Computed values

Q: What does r2SCAN+rVV10 with HSE06 band edges give for a film of P6_222 NbGe2(0001) on Fm-3m Li2O(111) (remark: this method failed a lab check: a barrier's change between two metals on one substrate)?
A: The Schottky barrier Φ_n is 3.67 eV and the Schottky barrier Φ_p is 3.00 eV.

Q: What does r2SCAN+rVV10 give for a Ni(001)/CaSnO3(001) (orthorhombic perovskite structure) stack (remark: this method failed a lab check: a work of adhesion's change between two substrates)?
A: The work of interfacial separation per unit area is 2.18 J m⁻², the metal–substrate work of adhesion W_a (not exceeding 2σ_metal) is 2.18 J m⁻² and the Young–Dupré contact angle is 105 °.

Q: What does r2SCAN+rVV10 give for a Bi(0001)/Ti2N(101) (anti-rutile structure) stack?
A: The work of interfacial separation per unit area is 1.80 J m⁻², the Young–Dupré contact angle is 0 ° and the vertical distance across the interface is 1.71 Å.

Task: estimate the r2SCAN+rVV10 result for P-3m1 CaMg2Sb2(0001) on top of Cmce BaB2Se6(001).
Answer: interface separation energy 0.456 J m⁻², shortest nearest-neighbor distance across the interface 2.71 Å and dipole-induced potential shift at the interface -0.548 eV

Task: estimate the r2SCAN+rVV10 result for P6/mmm LaZn5(10-10) on top of Fm-3m TiN(100).
Answer: interface separation energy 1.57 J m⁻², shortest nearest-neighbor distance across the interface 1.93 Å and contact potential difference 1.13 eV

Task: estimate the DFT-r2SCAN result for the Y3HfN4(201) surface (No. 65).
Answer: specific surface energy 1.22 J m⁻²

Q: What does DFT-r2SCAN give for Gd3Si5 on AlGaAs2(001)?
A: The energy per unit interface area is -0.139 J m⁻².

Q: What does r2SCAN+rVV10 with HSE06 band edges give for a film of P6_3/mmc Re(10-10) on Amm2 BaTiO3(100) (remark: this method failed a lab check: a barrier's change between two metals on one substrate)?
A: The Schottky barrier Φ_n is 0.446 eV and the Schottky barrier Φ_p is 3.07 eV.

Q: What does r2SCAN+rVV10 with HSE06 band edges give for P-4m2 InGaAs2(100) [zincblende (110)] covered by Fm-3m Xe(100)?
A: The ΔE_v (film relative to the substrate) is -3.19 eV and the ΔE_c (film relative to the substrate) is 3.22 eV.

Task: estimate the r2SCAN+rVV10 result for Pm-3m LaSn3(111) on top of I4_1/amd Sn(101).
Answer: interface separation energy 1.19 J m⁻², shortest nearest-neighbor distance across the interface 3.01 Å and contact potential difference -0.353 eV

Task: estimate the r2SCAN+rVV10 result for Pm-3m NiAl(110) on top of P4_2/mnm TiO2(100), fit 2 (remark: this method failed a lab check: work of separation).
Answer: interface separation energy 0.809 J m⁻²

Task: estimate the r2SCAN+rVV10 result for F-43m InSb(110) on I4/mmm Sr4P2O(001).
Answer: interface separation energy 0.506 J m⁻², shortest nearest-neighbor distance across the interface 2.79 Å and dipole-induced potential shift at the interface 1.63 eV

Q: What does DFT-r2SCAN give for WC-type niobium(III) nitride (No. 187)?
A: The volume is 10.9 A^3/atom.
In the lab, NbN (P-6m2) shows a volume of 10.44 Å³/atom (diffraction).

Task: estimate the r2SCAN+rVV10 result for R-3m SrSn2As2(0001) on Fm-3m HfO2(111).
Answer: shortest nearest-neighbor distance across the interface 3.19 Å and dipole-induced potential shift at the interface 0.0520 eV

Q: What does r2SCAN+rVV10 give for Ta2Te (2L) (remark: this method failed a lab check: work of separation)?
A: The separation work is 0.526 J m⁻².

Task: estimate the DFT-r2SCAN result for Cu13Ag7 (No. 1).
Answer: r²SCAN work of adhesion W_ad with MgO(001) 0.46 J m⁻² and r2SCAN adhesion-to-cohesion ratio on the (001) surface of MgO 0.18